{"compound": "Hg₃Zn₄Se₇", "space_group": "R3, rhombohedral", "method": "r2SCAN", "calculated bandgap [eV]": 0.62}
{"compound": "CsMgAgTe₂", "space_group": "Cmme, orthorhombic", "method": "HSEsol", "calculated bandgap [eV]": 2.96}
{"compound": "IrPd₃Al₄", "space_group": "P4/mmm, tetragonal", "method": "HSE06", "calculated bandgap [eV]": 0.00}
{"compound": "CGe₂Si₅", "space_group": "I4̄2m, tetragonal", "system": "+0.75% [110]/[001] shear strain", "method": "evGW0@r²SCAN", "calculated bandgap [eV]": 0.82}
{"compound": "Nb3Rh", "space_group": "Pm-3n", "observed": "band gap 0 eV (A15, a metal, no gap)", "method": "HSEsol", "calculated bandgap [eV]": 0.00}
{"compound": "Ag2CaSrCl6", "space_group": "R3", "method": "DD-RSH-CAM", "calculated bandgap [eV]": 6.15}
{"compound": "MgZnI2", "space_group": "P63/mmc", "system": "on the lattice of MgHgI2", "method": "DD-r²SCANH", "calculated bandgap [eV]": 3.61}
{"compound": "chalcopyrite silver indium ditelluride", "observed": "band gap 0.99 eV (300 K, indirect, absorption)", "method": "LDA", "remark": "doubtful: the gap is so narrow that the bands may be crossed or inverted", "calculated bandgap [eV]": 0.05}
{"compound": "Pt₄Si₃Ge", "space_group": "Pm, monoclinic", "system": "uniaxial strain ε = -3% along [001]", "method": "HISS+SOC", "calculated bandgap [eV]": 0.00}
{"compound": "BiGaO2S", "space_group": "P4mm", "method": "DD-RSH-CAM", "calculated bandgap [eV]": 2.80}
{"compound": "Na₂SrSnS₄", "space_group": "I4̄2m, tetragonal", "observed": "Na2SrSnS4 (trigonal, R3c): band gap 3.12 eV", "method": "r2SCAN", "calculated bandgap [eV]": 2.65}
{"compound": "ilmenite-type calcium metastannate", "system": "-3% strain along [112̄0], no Poisson relaxation", "observed": "unstrained CaSnO3 (R-3): band gap 4.4 eV (powder, optical absorption)", "method": "r2SCAN", "calculated bandgap [eV]": 4.00}
{"compound": "cubic boron monoarsenide", "system": "uniaxial strain ε = +1.6% along [110]", "observed": "unstrained BAs (cubic (zinc blende), F-43m): band gap 1.82 eV (single crystal, 300 K, UV-visible absorption)", "method": "GFN1-xTB (tight binding)", "calculated bandgap [eV]": 1.13}
{"compound": "zircon scandium orthovanadate", "observed": "optical gap 3.49 eV (77 K, lowest band of the luminescence excitation spectrum)", "method": "LDA", "calculated bandgap [eV]": 2.50}
{"compound": "NbMo₂Ru₉", "space_group": "P3̄m1, trigonal", "method": "HSE06", "calculated bandgap [eV]": 0.00}
{"compound": "Rb₂TiBr₄Cl₂", "space_group": "I4/mmm, tetragonal", "method": "HSE12s", "calculated bandgap [eV]": 2.77}
{"compound": "CuBiZrS₄", "space_group": "Imma, orthorhombic", "system": "P = 1 GPa", "method": "HSE06", "calculated bandgap [eV]": 0.93}
{"compound": "SiSn", "space_group": "Pmna, orthorhombic", "method": "PBEsol", "calculated bandgap [eV]": 0.00}
{"compound": "Zr₂WV₃", "space_group": "R3̄m, rhombohedral", "method": "HSE06", "calculated bandgap [eV]": 0.00}
{"compound": "BaSrBeAs₂", "space_group": "Cmc2₁, orthorhombic", "method": "HSE06", "calculated bandgap [eV]": 0.29}
{"compound": "BaSrScNbO₆", "space_group": "Cm, monoclinic", "system": "ε_biax = +1% in the (001) plane, all other strains zero", "method": "RS-DDH", "calculated bandgap [eV]": 4.78}
{"compound": "InB₅Sb₆", "space_group": "P3m1, trigonal", "method": "LDA", "calculated bandgap [eV]": 0.00}
{"compound": "Mo2RhPt", "space_group": "P4/mmm", "method": "HSE06", "calculated bandgap [eV]": 0.00}
{"compound": "Rb₂BiSbO₄", "space_group": "C2, monoclinic", "system": "uniaxial strain ε = -1.5% along [100]", "method": "HSE06", "calculated bandgap [eV]": 3.03}
{"compound": "Ti2CoAl3", "space_group": "P4/mmm", "method": "LDA", "calculated bandgap [eV]": 0.00}
{"compound": "magnesium selenide (MgSe)", "space_group": "P4₂/mnm, tetragonal", "observed": "MgSe (zinc blende, F-43m): band gap 4.05 eV (300 K)", "method": "SCAN", "calculated bandgap [eV]": 3.27}
{"compound": "WZ indium monoarsenide", "observed": "InAs (wurtzite, P63mc): band gap 0.48 eV (nanostructure, 10 K, polarized photocurrent spectroscopy)", "method": "sX-LDA", "remark": "doubtful: the gap is so narrow that the bands may be crossed or inverted", "calculated bandgap [eV]": 0.11}
{"compound": "GaBP₂", "space_group": "P3m1, trigonal", "system": "ε_biax = +3% in the (0001) plane, all other strains zero", "method": "MN15-L", "calculated bandgap [eV]": 0.68}
{"compound": "VPd₂", "space_group": "Immm, orthorhombic", "system": "uniaxial strain ε = -0.8% along [001]", "method": "HSE12s", "calculated bandgap [eV]": 0.00}
{"compound": "Mn₂OsSn", "space_group": "F4̄3m, cubic", "system": "using the Mn₂FeSn cell parameters", "method": "PBEsol+DMFT", "calculated bandgap [eV]": 0.00}
{"compound": "MgAgCl3", "space_group": "P-31m", "method": "HSE06", "calculated bandgap [eV]": 4.63}
{"compound": "NaMoAl₂F₆", "space_group": "Fm3̄m, cubic", "system": "using the NaMoTl₂F₆ cell parameters", "method": "HISS", "calculated bandgap [eV]": 3.20}